Simulation summary

compound & space group & case & experiment & functional & remark & result \\
\hline
AuAlSe2 & P63/mmc & - & - & SevenNet-0 (machine-learned potential) & - & lowest zone-centre optic mode frequency (negative when imaginary) 17.76 cm⁻¹ \\
B20 CoSi & P213 & -1% uniaxial deformation along [001] & - & DFT-PBE & - & atomic volume 10.8 A^3/atom \\
tetragonal Sr2TiRuO6 & I4/m & (110) in-plane biaxial strain of -3% & - & DFT-PBE & - & density of electronic states g(E) within roughly 0.2 eV on either side of the Fermi level 0.566 states/eV per atom; strain energy 27.58 meV/atom; mean in-plane stress σ_∥ (positive = tensile) -12.55 GPa \\
tetragonal SnSi4Ge5 & I-4m2 & - & - & PET-MAD-S 1.6 (machine-learned potential) & - & ΔE_f 0.04 eV atom⁻¹ \\
HfTi3Si4 & P21/m & +3% biaxial strain in the (001) plane & - & DFT-PBE & - & density of electronic states g(E) within roughly 0.4 eV on either side of the Fermi level 0.440 states/eV per atom; strain energy 23.34 meV/atom; mean in-plane stress σ_∥ (positive = tensile) 7.935 GPa \\
rhombohedral TaCu & R-3m & (0001) in-plane biaxial strain of +2.25% & - & PET-MAD-S 1.6 (machine-learned potential) & - & atomic volume 15.7 A^3/atom \\
tetragonal Al4P3As & I-42m & - & - & WC & - & m_e* 0.30 m_0 \\
AgCu3Au2Sn2 & Amm2 & - & - & DFT-PBEsol & - & atomic volume 16.4 A^3/atom \\
rutile SnO2 & - & - & volume = 11.92 Å³/atom (diffraction) & PBE+D3 & - & atomic volume 12.5 A^3/atom \\
monoclinic AlB2N2P & Cm & - & - & r2SCAN+D3(BJ) & - & a-axis lattice constant 12.96 angstrom; b-axis lattice constant 2.948 angstrom; unit-cell parameter c 8.715 angstrom; crystal density 2.650 g/cm³; mean distance to the closest neighbouring atom 1.619 angstrom; conventional unit cell angle β 125.9 ° \\
InGaSe2 & - & sheet & - & HSE06@PBE & - & calculated E_gap 2.23 eV \\
CsCl-type OsSi & - & - & - & DFT-PBE & without LO-TO splitting & highest Γ-point phonon frequency 236 cm⁻¹ \\
monoclinic Hg6STe5 & Cm & - & - & Stillinger-Weber (force field) & - & lowest zone-centre optic mode frequency (negative when imaginary) 36.58 cm⁻¹ \\
rhombohedral ReSSe & R3m & - & - & DFT (r2SCAN) & doubtful: it includes the strain energy of another functional's geometry & ΔE_f -0.20 eV atom⁻¹ \\
rhombohedral LiAgCl2 & R-3m & -1% uniaxial deformation along [0001] & - & r2SCAN+rVV10 & - & atomic volume 18.7 A^3/atom \\
rhombohedral HgGaSn2O6 & R3 & (0001) in-plane biaxial strain of +3% & - & DFT (LDA) & - & density of electronic states g(E) within roughly 0.2 eV on either side of the Fermi level 0.116 states/eV per atom \\
hexagonal Na2PbSnO4 & P-6m2 & - & - & DFT (r2SCAN) & - & density of electronic states g(E) within roughly 0.2 eV on either side of the Fermi level 0.080 states/eV per atom \\
orthorhombic Ba2CaHf3O9 & Amm2 & uniaxial ε_[100] = +2.4%, ε_⊥ = 0 & - & DFT-PBE & - & mean distance to the closest neighbouring atom 2.213 angstrom; minimum first-shell distance around Ba 2.885 angstrom; first-shell Ba bond distance (max.) 3.706 angstrom \\
monoclinic SnSSe & C2/m & - & - & DFT (LDA) & - & hole eff. mass (directional harmonic avg.) 0.461 m_0 \\
Ba2LaSbO6 & R-3 & +2.25% shear strain between [1-100] and [11-20] & - & DFT (r2SCAN) & - & calculated E_gap 4.75 eV \\
monoclinic LaLuTaNbO8 & P2 & - & - & DFT-PBEsol & - & ΔE_f -3.27 eV atom⁻¹ \\
trigonal WReSe2Te2 & P3m1 & - & - & r2SCAN+D3(BJ) & - & atomic volume 23.0 A^3/atom \\
Sr2MgWO6 & I4/m & -1% biaxial strain in the (001) plane & - & PET-OMAD-S (machine-learned potential) & - & atomic volume 12.1 A^3/atom \\
15R-ZnS & R3m & +3.38% shear strain between [1-100] and [0001] & unstrained ZnS (phase not stated): electron mass = 0.28 m_e (300 K) & BLYP & - & m_e* 0.16 m_0 \\